Task: estimate the r2SCAN meta-GGA result for Zr3Zn2Al (P4/mmm).
Answer: bare Drude plasma energy 3.66 eV, smallest principal value of unscreened ħω_p 2.94 eV, position of the lowest plasmon resonance 15.69 eV, quasi-static Q_LSPR (−ε1/ε2) at 633 nm 0.02, absorptance averaged over the solar spectrum in the opaque limit 43 % and luminous transmittance of a 10 nm thick film 26 %

Q: What does r2SCAN meta-GGA give for ZrCu2 (Cmcm)?
A: The DOS at the Fermi level is 0.28 per eV per atom.

Q: What does HSE06 hybrid DFT give for LuPd5As (P4/mmm)?
A: The computed bandgap energy is 0.00 eV.

Task: estimate the r2SCAN+rVV10 result for CH5PO3N2 (P-1).
Answer: energy above the hull (EAH) 95 meV/atom, cohesion energy 4.38 eV per atom and mass per unit volume 1.99 g/cm^3

Q: What does r2SCAN meta-GGA give for La2Y3 (R-3m)?
A: The K0 is 32 GPa.

Q: What does r2SCAN meta-GGA give for Sr3Rh4Cu2 (C2/m) (remark: metallic, and in good metals electrons carry most of the heat)?
A: The B/G is 2.63, the vl is 4.16 km s⁻¹, the speed of sound (transverse waves) is 2.09 km s⁻¹, the average sound velocity is 2.34 km s⁻¹, the Debye temperature is 250 K and the κL,min is 0.60 W/(m·K).

Q: What does r2SCAN meta-GGA give for CaGa2Al4 (Cmmm)?
A: The interband part of Im ε(ω) at a photon energy of 3 eV is 20 and the interband part of Im ε(ω) at a photon energy of 5 eV is 3.7.

Q: What does r2SCAN meta-GGA give for FeGaAl (Pmmm)?
A: The iron 3d occupation number per atom is 7.0, the centre of gravity of the occupied Fe 3d states with respect to the Fermi energy is -2.61 eV, the gallium 4s occupation number per atom is 1.1, the centre of gravity of the occupied Ga 4s states with respect to the Fermi energy is -7.25 eV, the gallium 4p occupation number per atom is 2.2 and the centre of gravity of the occupied Ga 4p states with respect to the Fermi energy is -4.08 eV.

Q: What does GW (G0W0@r2SCAN) give for Pb4Zr3TiO12 (Cm)?
A: The Z_VBM is 0.77, the Z_CBM is 0.81 and the computed band gap with SOC is 4.13 eV.

Experiment gives Sr2TiO4 (I4/mmm) an electronic permittivity of 4.5 (powder, infrared reflectivity fit).
Q: What does r2SCAN shifted to the HSE06 gap give for Ruddlesden-Popper Sr2TiO4?
A: The long-wavelength refractive index is 2.05, the electronic part of the relative permittivity (εel) is 4.21, the index of refraction at 589 nm is 2.11, the long-wavelength Δn is 0.030, the double refraction for 589 nm light is 0.032 and the constringence is 24.

Q: What does r2SCAN meta-GGA give for ZrTi2B6 (P6/mmm)?
A: The G is 250 GPa, the modulus of elasticity is 564 GPa, the Poisson's coefficient ν is 0.13, the mass per unit volume is 5.07 g/cm^3, the bulk modulus under hydrostatic loading is 250 GPa and the universal elastic anisotropy (AU) is 0.14.

Q: What does r2SCAN+SOC give for TlCo2O4 (P2/m)?
A: The magnetocrystalline anisotropy constant is 0.067 MJ/m³ and the E_MCA is 0.038 meV per magnetic atom.

Task: estimate the r2SCAN meta-GGA result for Ti2Co4Ga3 (P-3m1) (remark: metallic, and in good metals electrons carry most of the heat).
Answer: B/G 2.40, vl 5.59 km s⁻¹, speed of sound (transverse waves) 2.90 km s⁻¹, average sound velocity 3.24 km s⁻¹, Debye temperature 412 K and κL,min 1.2 W/(m·K)

Q: What does r2SCAN meta-GGA give for SrCuIn5 (P4/mmm)?
A: The principal EFG component Vzz at the Sr site is 1.54 ×10²¹ V/m², the strontium electric field gradient (EFG) asymmetry parameter is 0.00, the absolute value of eQV_zz/h at the strontium nucleus is 11.4 MHz, the max. NQR freq. (Sr) is 1.89 MHz, the principal EFG component Vzz at the Cu site is -0.27 ×10²¹ V/m² and the copper electric field gradient (EFG) asymmetry parameter is 0.00.

Task: estimate the r2SCAN meta-GGA result for Sr3Pm2PuN6 (C2/m).
Answer: cell volume per atom 16.9 A^3/atom

Task: estimate the r2SCAN meta-GGA result for Y4IrIn (F-43m).
Answer: minimum yttrium–iridium bond distance d_min 2.81 Å, nearest-neighbour spacing d(In–In) 3.21 Å and minimum yttrium–indium bond distance d_min 3.25 Å

Q: What does r2SCAN+rVV10 give for In4Se3 (Pnnm)?
A: The avg. Bader charge (In) is 0.68 e and the avg. Bader charge (Se) is -0.90 e.

Q: What does r2SCAN meta-GGA give for ZrNi5Sb (P4/mmm)?
A: The cell volume per atom is 14.2 A^3/atom.

Q: What does r2SCAN meta-GGA give for ScV5Si5 (C2/m)?
A: The average QTAIM atomic volume of Sc is 9.9 Å3, the average QTAIM atomic volume of V is 10.7 Å3 and the average QTAIM atomic volume of Si is 17.3 Å3.

Q: What does r2SCAN meta-GGA give for Ac2Pa2O7 (Fd-3m)?
A: The protactinium 5f occupation number per atom is 1.6, the centre of gravity of the occupied Pa 5f states with respect to the top of the valence band is -3.40 eV, the oxygen 2p occupation number per atom is 4.6 and the centre of gravity of the occupied O 2p states with respect to the top of the valence band is -5.44 eV.

Q: What does r2SCAN meta-GGA give for BaCuF4 (Cmc21)?
A: The average QTAIM atomic volume of Ba is 23.0 Å3, the average QTAIM atomic volume of Cu is 8.8 Å3 and the average QTAIM atomic volume of F is 13.6 Å3.

Q: What does r2SCAN meta-GGA give for Zr2Mo4In3C3 (C2/c)?
A: The average QTAIM atomic volume of Zr is 13.7 Å3, the average QTAIM atomic volume of Mo is 15.2 Å3, the average QTAIM atomic volume of In is 22.5 Å3 and the average QTAIM atomic volume of C is 10.8 Å3.

Task: estimate the r2SCAN meta-GGA result for Ag7VF12 (R-3).
Answer: B/G 10.4, vl 2.89 km s⁻¹, speed of sound (transverse waves) 0.85 km s⁻¹, average sound velocity 0.96 km s⁻¹, Debye temperature 116 K and κL,min 0.42 W/(m·K)

Task: estimate the r2SCAN meta-GGA result for Rh2PtZn (Cm).
Answer: formation energy -0.25 eV per atom